{"compound": "trigonal ZnHgSe2", "space_group": "No. 156", "system": "-2.4% uniaxial strain along [1-100]", "method": "PBEsol", "a [Å]": 4.081, "lattice constant c [Å]": 20.69, "crystal density [g/cc]": 6.956, "avg. NN distance rNN [Å]": 2.501, "smallest first-neighbour distance of zinc [Å]": 2.426, "first-shell Zn bond distance (max.) [Å]": 2.501}
{"compound": "tetragonal NbTiSr2O6", "space_group": "No. 123", "method": "SevenNet-0 (machine-learned potential)", "remark": "without LO-TO splitting", "highest phonon wavenumber at q = 0 (without LO–TO splitting) [cm^-1]": 582}
{"compound": "HfSnSe4", "system": "sheet", "method": "optB88-vdW", "theoretical Eg [eV]": 0.00}
{"compound": "hexagonal Ca3SSe2", "space_group": "No. 187", "system": "P-6m2 order with 19% unlike pairs", "method": "PET-MAD-S 1.6+D3(BJ) (machine-learned potential)", "ΔE relative to the P-6m2 ordered structure (38% unlike pairs) [meV/atom]": -8.544}
{"compound": "GaS", "space_group": "R-3m", "method": "LDA", "ΔHf [eV/atom]": -0.75, "experimental value": "GaS (P63/mmc): formation enthalpy = -210 kJ/mol, or -1.09 eV/atom (298 K, thermochemical tables)"}
{"compound": "half-Heusler FeTaSb", "method": "r²SCAN", "bulk modulus B0 [GPa]": 190}
{"compound": "trigonal Hf5S3Se7", "space_group": "No. 156", "method": "rev-vdW-DF2", "atomic volume [Å^3/atom]": 24.1}
{"compound": "titanium nitride", "system": "+3.6% biaxial strain in the (001) plane", "method": "SevenNet-l3i5 (machine-learned potential)", "remark": "without LO-TO splitting", "highest phonon wavenumber at q = 0 (without LO–TO splitting) [cm^-1]": 540}
{"compound": "hexagonal TlZn3PAs2", "space_group": "No. 187", "system": "+1% biaxial strain in the (0001) plane, other dimensions held", "method": "optB88-vdW", "electronic density of states near the Fermi level (within about 0.2 eV) [states/eV per atom]": 0.555, "strain energy per atom [meV/atom]": 2.106, "average in-plane stress (tensile positive) [GPa]": 1.143}
{"compound": "tetragonal Mg3CdSeTe3", "space_group": "No. 123", "method": "PW91", "remark": "doubtful", "electronic density of states near the Fermi level (within about 0.2 eV) [states/eV per atom]": 0.078}
{"compound": "monoclinic Al5BN3P3", "space_group": "No. 8", "system": "at 6 GPa", "method": "PBEsol", "atomic volume [Å^3/atom]": 13.2}
{"compound": "Pt3CoSiGe3", "space_group": "Pm", "method": "PET-OMat-S (machine-learned potential)", "VRH shear modulus G [GPa]": 58.62, "Young's modulus E in the Hill approximation [GPa]": 155.8}
{"compound": "monoclinic aluminum tantalate", "space_group": "No. 12", "system": "-2.4% biaxial strain in the (001) plane", "method": "PBEsol", "remark": "doubtful", "strain energy per atom [meV/atom]": 18.57}
{"compound": "cubic SnTi2BaO6", "space_group": "No. 225", "method": "PBEsol", "ΔHf [eV/atom]": -2.76}
{"compound": "wurtzite zinc sulfide", "space_group": "No. 186", "system": "-1.6% biaxial strain in the (0001) plane", "method": "PBE", "strain energy per atom [meV/atom]": 5.402, "average in-plane stress (tensile positive) [GPa]": -2.442}
{"compound": "molybdenum disulfide", "system": "2D sheet, +1.5% uniaxial strain in its plane, at right angles to a shortest lattice vector, other dimensions held", "method": "HSE06", "theoretical minimum direct band gap [eV]": 2.053}
{"compound": "TaVGe2Si2", "space_group": "Cm", "method": "PBEsol", "average of the 10 shortest interatomic distances from the V site [Å]": 2.641}
{"compound": "Ga2TeSe", "space_group": "P3m1", "system": "-0.8% biaxial strain in the (0001) plane", "method": "HSE06@PBE", "theoretical Eg [eV]": 1.15, "experimental value": "GaTe0.5Se0.5 (alloy, monoclinic, C2/m): band gap = 1.8 eV (nanostructure, photoluminescence)"}
{"compound": "monoclinic AlLuSe3", "space_group": "No. 12", "method": "MACE-MPA-0 (machine-learned potential)", "atomic volume [Å^3/atom]": 24.2}
{"compound": "tetragonal FeMnBi2O6", "space_group": "No. 123", "method": "PBE", "crystal density [g/cc]": 8.909, "avg. NN distance rNN [Å]": 2.090, "a [Å]": 3.860, "lattice constant c [Å]": 7.815, "average of the 12 shortest interatomic distances from the Bi site [Å]": 2.741}
{"compound": "orthorhombic ZrHf3O8", "space_group": "No. 25", "system": "+3% biaxial strain in the (010) plane", "method": "r2SCAN+rVV10", "strain energy per atom [meV/atom]": 16.60, "average in-plane stress (tensile positive) [GPa]": 7.389}
{"compound": "Al2BN3", "space_group": "P63mc", "system": "at 8 GPa", "method": "GLLB-SC", "directional harmonic mean hole mass ⟨1/mh*⟩⁻¹ [m0]": 0.865}
{"compound": "tetragonal Ni2HfSi2", "space_group": "No. 139", "system": "+2% biaxial strain in the (100) plane", "method": "PET-MAD-S 1.6 (machine-learned potential)", "strain energy per atom [meV/atom]": 8.525, "average in-plane stress (tensile positive) [GPa]": 4.859}
{"compound": "NbNi3", "space_group": "Pmmn", "system": "-3% biaxial strain in the (001) plane, other dimensions held", "method": "PET-MAD-S 1.6 (machine-learned potential)", "strain energy per atom [meV/atom]": 34.97, "average in-plane stress (tensile positive) [GPa]": -16.61}